formula; symmetry; system; method; remark; result; experimental value
PtCu; No. 156; -; MS2; -; ΔH_f -0.10 eV atom⁻¹; -
CoAg2Cu; P-6m2; +1% biaxial strain in the (0001) plane; r²SCAN; -; total magnetic moment per atom 0.50 Bohr magnetons per atom; -
K₃MnCu₂F₉; No. 123; -; PBE+U; -; largest single-site spin moment (m_max) 4.550 μ_B; -
SnSi5C6; P31m; -; GFN1-xTB (tight binding); -; volume 11.6 Å³/atom; -
h-BN; No. 194; -; B3LYP; -; calculated minimum direct band gap 5.224 eV; BN (hexagonal (layered), P63/mmc): smallest direct gap = 6.42 eV (film, 300 K, photocurrent excitation spectroscopy)
Pb₃Hf₂SnO₉; No. 6; -; rSCAN; -; volume 14.0 Å³/atom; -
W₂V₂SeTe₇; No. 156; -; MACE-MPA-0 (machine-learned potential); doubtful: it includes the strain energy of another functional's geometry; ΔH_f -0.24 eV atom⁻¹; -
HgMgSeTe; No. 123; -; GGA-PBE; -; "DOS near E_F (about ±0.2 eV) 0.264 states/eV per atom; Fermi velocity averaged over the Fermi surface 7.541 10⁵ m/s"; -
PbMg₂SeTe₂; No. 44; under uniaxial strain of +2% in the [010] direction; SCAN; -; effective mass of electrons 0.56 mₑ; -
TiRuIrAl; No. 99; -; PET-OMat-S+D3(BJ) (machine-learned potential); -; min. optical phonon freq. at Γ (imag. as negative) 146.9 cm⁻¹; -
ordered SnS₀.₅Se₀.₅; No. 166; -2% isotropic strain within the (101̄0) plane; GGA-PBE; -; strain perpendicular to the (101̄0) plane 1.884 %; -
TiN; No. 225; in the unit cell of ZrN; PET-MAD-S 1.6 (machine-learned potential); without LO-TO splitting; highest optical phonon frequency at Γ 273 cm⁻¹; -
Lu₆ZnGeC₂; No. 123; -; GGA-PBEsol; -; ΔH_f -0.51 eV atom⁻¹; -
Cd₂ZnF₆; No. 71; external pressure of 12 GPa; GGA-PBE; -; effective mass of electrons 0.38 mₑ; -
SmAuSi; No. 129; -; MACE-MPA-0 (machine-learned potential); -; volume 21.9 Å³/atom; -
defect chalcopyrite CdIn2Te4; I-4; -; GGA-PBEsol; -; "elastic stiffness coefficient c33 39.28 GPa; elastic stiffness coefficient c44 20.27 GPa; Poisson's ratio (Voigt–Reuss–Hill average) 0.268; polycrystalline longitudinal sound velocity 2.775 km s⁻¹; v_t (polycrystal) 1.563 km s⁻¹; Debye temperature from elastic wave velocities 159.0 K"; -
H₂TaNbS₆; No. 146; -; GGA-PBE; -; calculated band gap 0.00 eV; -
rock-salt LaAs; Fm-3m; -1% biaxial strain in the (110) plane; PBE+D4; doubtful; DOS near E_F (about ±0.2 eV) 0.118 states/eV per atom; -
In7Te10; R32; +1.2% biaxial strain in the (11-20) plane; HSE06@PBE; -; calculated minimum direct band gap 1.691 eV; -
AgTlTe; No. 62; -; GGA-PBE; -; largest Ag–ligand distance in the first coordination shell 3.624 angstrom; -
ilmenite TiFeO3; R-3; -; GGA-PBEsol; -; "length of lattice vector a 5.024 angstrom; lattice parameter c 13.88 angstrom; theoretical density 4.981 g/cm3; mean nearest-neighbour distance 1.921 angstrom; smallest first-neighbour distance of iron 2.026 angstrom; largest Fe–ligand distance in the first coordination shell 2.126 angstrom"; a = 5.093, c = 14.055 Å (ilmenite), density = 4.7 g/cm³ (ilmenite, specific gravity)
MoSeTe; -; 2D form; HSE06@PBE; -; calculated band gap 1.58 eV; -
Li₃Mn₅Ag₄O₁₂; No. 12; -; PBE+U; -; total magnetic moment per atom 0.17 Bohr magnetons per atom; -
CdBe₅Sb₄; No. 111; -; BLYP; doubtful; DOS near E_F (about ±0.2 eV) 0.155 states/eV per atom; -
Sn5Ge3Si4; P3m1; -4.5% uniaxial strain along [1-100]; HSEsol; doubtful: it includes the strain energy of another functional's geometry; E_strain 18.38 meV per atom; -
HfSeTe; -; sheet, +3.6% biaxial strain in its plane; GGA-PBE; doubtful: the gap is so narrow that the bands may be crossed or inverted; calculated band gap 0.13 eV; -
GaAlNP; No. 156; -; DFT-LDA; -; bulk modulus K 115 GPa; -
tetragonal SrSnO₃; No. 140; -1.5% isotropic strain within the (100) plane; GGA-PBEsol; -; effective mass of electrons 0.30 mₑ; -
Rb₂SrV₂O₇; No. 139; -; PBE+U; -; total magnetic moment per atom 0.00 Bohr magnetons per atom; -
YScTaNbO₈; No. 3; -; GGA-PBEsol; -; volume 12.0 Å³/atom; -
LiAg; No. 156; -; WC; -; volume 16.9 Å³/atom; LiAg (Pm-3m): volume = 15.90 Å³/atom (diffraction)
LiC; No. 71; +2.4% biaxial strain in (001), no Poisson relaxation; PBE+D3; -; "E_strain 5.092 meV per atom; avg. in-plane stress (+ = tension) 2.959 GPa"; -